First-principles data

O3 Ti2 [C2/c, No. 15] / r2SCAN+U / formation energy: -3.1 eV per atom; vs experimental value: O3 Ti2 (β, R-3c): formation enthalpy -1520.9 kJ/mol (298 K)
MoP2S2 [P3m1] / HSE06+D3 / formation energy: -0.5 eV per atom
Ga2 Pt1 Te7 V2 [P3m1, No. 156] / r2SCAN+D4 / formation energy: -0.5 eV per atom
Be2 Te3 Zn1 [I-4m2, No. 119] / r2SCAN+rVV10 / formation energy: -0.5 eV per atom
Ge1 Ru1 S4 Sn2 [P1, No. 1] / r²SCAN / formation energy: -0.4 eV per atom
Hf1 K2 O6 Re1 [R-3m, No. 166] / r2SCAN+rVV10 / formation energy: -2.5 eV per atom
Ca1 In4 Sn4 [I4/mmm, No. 139] / r²SCAN / formation energy: -0.1 eV per atom
Ag6 Cd3 S3 Sb4 Se9 [R3, No. 146] / r²SCAN / formation energy: -0.3 eV per atom
Co1 Sb1 Te1 [Pca2$_1$, No. 29] / r²SCAN / formation energy: -0.1 eV per atom
Ac1 La2 Nb2 O12 Ta1 [Cc, No. 9] / r²SCAN / formation energy: -3.4 eV per atom
Ag1 Pt2 [P6$_3$/mmc, No. 194] / r²SCAN / formation energy: 0.0 eV per atom
Sb2TeSeS [R3m] / r2SCAN+rVV10 / formation energy: -0.2 eV per atom
CrTc2C2 [P63/mmc] / r²SCAN / formation energy: 0.0 eV per atom
Cd1 Ga2 P4 Sn1 [I-42m, No. 121] / r2SCAN+rVV10 / formation energy: -0.3 eV per atom
Ga1 Ir1 Mo1 [F-43m, No. 216] / r2SCAN+rVV10 / formation energy: -0.3 eV per atom
Ga2SnGe5 [P-42m] / r²SCAN / formation energy: 0.1 eV per atom
Ba1 Cu2 Se2 Sn1 Te2 [P3$_1$21, No. 152], spin polarization neglected / r2SCAN+rVV10 / formation energy: -0.7 eV per atom
Co5CdIn10 [P2/m] / r²SCAN / formation energy: 0.0 eV per atom
Bi12 Mg36 N11 [P4/mmm, No. 123] / r²SCAN / formation energy: -0.6 eV per atom
Ni1 Sc1 [Pm-3m, No. 221] / r2SCAN+rVV10 / formation energy: -0.5 eV per atom; vs experimental value: formation enthalpy -89.4 kJ/mol (powder, direct synthesis calorimetry)
Cd5 Mg3 N1 Sb1 [Cm, No. 8] / r²SCAN / formation energy: -0.3 eV per atom
Li2C2 [Immm] / r2SCAN+rVV10 / formation energy: -0.1 eV per atom; vs experimental value: formation enthalpy -59.4 kJ/mol (give or take 0.022, at 298 K, from the heat of hydrolysis)
Hg1 Na2 S4 Sn1 [I-4, No. 82] / r²SCAN / formation energy: -0.8 eV per atom
TiW3Si8 [P4/mmm] / r²SCAN / formation energy: -0.3 eV per atom